First-principles data

We ran PET-OMAD-S (machine-learned potential) on FeLiP [P4/nmm, No. 129] (+1.5% [110] uniaxial strain) and found that its elastic strain energy is 1.440 meV/atom and its stress along the uniaxial loading direction (positive for tension) is 2.316 GPa.

We ran GGA-PBE on C<sub>2</sub>NbSi [R3m, No. 160] and found that its enthalpy of formation is 0.1 eV/atom.

When N<sub>3</sub>Nb<sub>2</sub>Zr [P-3m1, No. 164] is calculated with PW91, the mean atomic volume is 11 Å³ per atom.

We ran SevenNet-0 (machine-learned potential) on PdPtTi<sub>6</sub> [P4/mmm, No. 123] and found that its mean atomic volume is 16 Å³ per atom.

When Ga<sub>2</sub>Pb [Fd-3m, No. 227] is calculated with LDA, the enthalpy of formation is 0.0 eV/atom.

We ran GW (G₀W₀@LDA) on CdI2-type magnesium diiodide (under +1.12% shear between [1-100] and [11-20]) and found that its theoretical minimum direct band gap is 5.265 eV.

We ran r2SCAN+rVV10 on PtS<sub>4</sub>Sn [P-3m1, No. 164] and found that its compression modulus is 43 GPa.

Experimentally, Cs2HfI6 (Fm-3m) has a volume of 43.46 Å³/atom (diffraction). When Cs2HfI6 [Fm-3m] is calculated with RPBE, the mean atomic volume is 56 Å³ per atom.

In experiments on unstrained MgTe (P63mc), the volume is 32.42 Å³/atom (diffraction). When wurtzite magnesium telluride (biaxial ε<sub>∥</sub> = -2.4%, (0001) plane) is calculated with GGA-PBE, the mean atomic volume is 33 Å³ per atom.

When C15 Laves phase BaPd<sub>2</sub> [Fd-3m, No. 227] (biaxial ε<sub>∥</sub> = +0.8%, (001) plane) is calculated with r²SCAN, the elastic strain energy is 0.608 meV/atom and the ⟨σ<sub>∥</sub>⟩ (tension positive) is 0.625 GPa.

When C<sub>2</sub>TaV [P-6m2, No. 187] is calculated with MACE-MPA-0 (machine-learned potential), the wavenumber of the lowest-lying optical phonon at the Brillouin zone centre (negative if imaginary) is 194.6 1/cm.

When Ge<sub>3</sub>Si<sub>2</sub>Sn [C222<sub>1</sub>, No. 20] is calculated with HSE (remark: doubtful: it includes the strain energy of another functional's geometry), the energy relative to the ordered C222 structure is -11.96 meV/atom.